Simulation summary

We ran HSE06@PBE on magnesium phosphide (No. 224) (in the unit cell of Mg3As2) and found that its computed minimum vertical band gap is 1.796 eV. In the lab, unstrained Mg3P2 (Ia-3) shows a band gap of 1.6 eV (approximate value).
When SnGeSeTe (No. 31) (+2% axial strain along [001] at fixed cross-section) is calculated with rev-vdW-DF2, the computed minimum vertical band gap is 0.600 eV.
We ran GW (G0W0 from PBE) on rock-salt lead telluride and found that its computed minimum vertical band gap is 1.084 eV. As measured, it has a smallest direct gap of 0.32 eV (rocksalt, 300 K).
We ran LAK on Hg2MgS3 (No. 31) and found that its computed minimum vertical band gap is 0.904 eV.
We ran HSE06@PBE on an isolated sheet of Ga2AlIn3Se6 (biaxially strained in plane by +4.8%) and found that its computed minimum vertical band gap is 1.753 eV.
We ran HSE06@PBE on Bi5SbSe4Te5 (No. 8) (biaxially strained by -1.2% in the (001) plane) and found that its computed minimum vertical band gap is 0.434 eV.
We ran DFT-r2SCAN on ordered Ga0.5Al0.5Sb (No. 160) and found that its computed minimum vertical band gap is 0.530 eV.
When Na3OCl (No. 221) (in the unit cell of Na3OBr) is calculated with DFT-r2SCAN, the computed minimum vertical band gap is 2.416 eV.
When HgCd2Se3 (No. 156) is calculated with r2SCANh, the computed minimum vertical band gap is 0.849 eV.
When ordered Ge0.5Si0.5S2 (No. 82) is calculated with PBE+D3, the computed minimum vertical band gap is 2.486 eV.
When Hf4Sn2SiGeO16 (P-4m2) is calculated with rSCAN, the computed minimum vertical band gap is 3.994 eV.
We ran DFT-HSE06 on SnSiO4 (Cmmm) (at 4 GPa) and found that its computed minimum vertical band gap is 3.861 eV.
When SnHfS2Se2 (No. 156) is calculated with HSE03, the computed minimum vertical band gap is 1.775 eV.
When Al2LuLaO6 (No. 155) (biaxially strained by +3% in the (0001) plane) is calculated with DFT-PBE, the computed minimum vertical band gap is 4.639 eV.
When ordered PbSe0.6Te0.4 (No. 12) is calculated with r2SCAN0, the computed minimum vertical band gap is 1.660 eV.
We ran HSE06@PBE on AlGaIn2O6 (No. 187) and found that its computed minimum vertical band gap is 4.057 eV.
When CuAgO (No. 67) (+3.6% [001] uniaxial strain) is calculated with GW (G0W0 from LDA) (remark: doubtful: the step to a band edge, which was taken from another method's bands, may not hold here), the computed minimum vertical band gap is 0.943 eV.
We ran HSE06@PBE on rutile tin dioxide (No. 136) (external pressure of 8 GPa) and found that its computed minimum vertical band gap is 2.991 eV. In experiments on SnO2 (rutile, P42/mnm) at ambient pressure, the band gap is 3.5 eV.
We ran PBE+D3(BJ) on AlGaB2N4 (No. 187) (external pressure of 1 GPa) and found that its computed minimum vertical band gap is 2.372 eV.
We ran GW (G0W0 from PBE) on alpha-gallium nitride (+3% (0001) biaxial strain, out-of-plane dimension fixed) and found that its computed minimum vertical band gap is 2.226 eV. Experimentally, unstrained GaN (2H, P63mc) has a band gap of 3.44 eV (direct).
We ran PBE+D2 on In8Te3Se3S2 (No. 156) and found that its computed minimum vertical band gap is 0.170 eV.
We ran GLLB-SC on Al3B5N8 (No. 25) (external pressure of 1 GPa) and found that its computed minimum vertical band gap is 5.981 eV.
We ran PBE0@PBE on GaLuO3 (No. 194) (-3.6% [1-100] uniaxial strain) and found that its computed minimum vertical band gap is 5.582 eV.
When rutile titanium dioxide (in the unit cell of NbO2) is calculated with DFT-PBEsol, the computed minimum vertical band gap is 2.087 eV. Measurements on unstrained TiO2 (rutile, P42/mnm) find a smallest direct gap of 3.2 eV.
We ran GLLB-SC on 1T-HfSe2 (P-3m1) (+1.6% biaxial strain in the (0001) plane) and found that its computed minimum vertical band gap is 1.975 eV. Experimentally, unstrained HfSe2 (1T, P-3m1) has a smallest direct gap of 2.02 eV (reflectivity).
When Ga4As3Sb (Pmm2) is calculated with DFT-HSE06, the computed minimum vertical band gap is 0.890 eV. Experimentally, GaAs0.75Sb0.25 (alloy, F-43m) has a band gap of 1.08 eV (film, 300 K, photoemission).
We ran DFT (LDA) on Sn3PbO4 (No. 8) (external pressure of 1 GPa) and found that its computed minimum vertical band gap is 1.438 eV.
We ran DFT-PBE on GeSi5C6 (No. 157) and found that its computed minimum vertical band gap is 2.379 eV.
We ran rev-vdW-DF2 on Sn3SeO6 (P-1) and found that its computed minimum vertical band gap is 1.823 eV.
We ran HSE06@PBE on h-boron nitride (No. 194) (+1.6% axial strain along [1-100] at fixed cross-section) and found that its computed minimum vertical band gap is 4.726 eV. As measured, BN (hexagonal (h-BN), P63/mmc) has a smallest direct gap of 6.4 eV (film, 300 K, photocurrent spectroscopy).
We ran HSE03 on AlIn2P3 (No. 119) and found that its computed minimum vertical band gap is 1.799 eV.
We ran HSE06@PBE on HfF2I2 (No. 65) (external pressure of 0.5 GPa) and found that its computed minimum vertical band gap is 2.909 eV.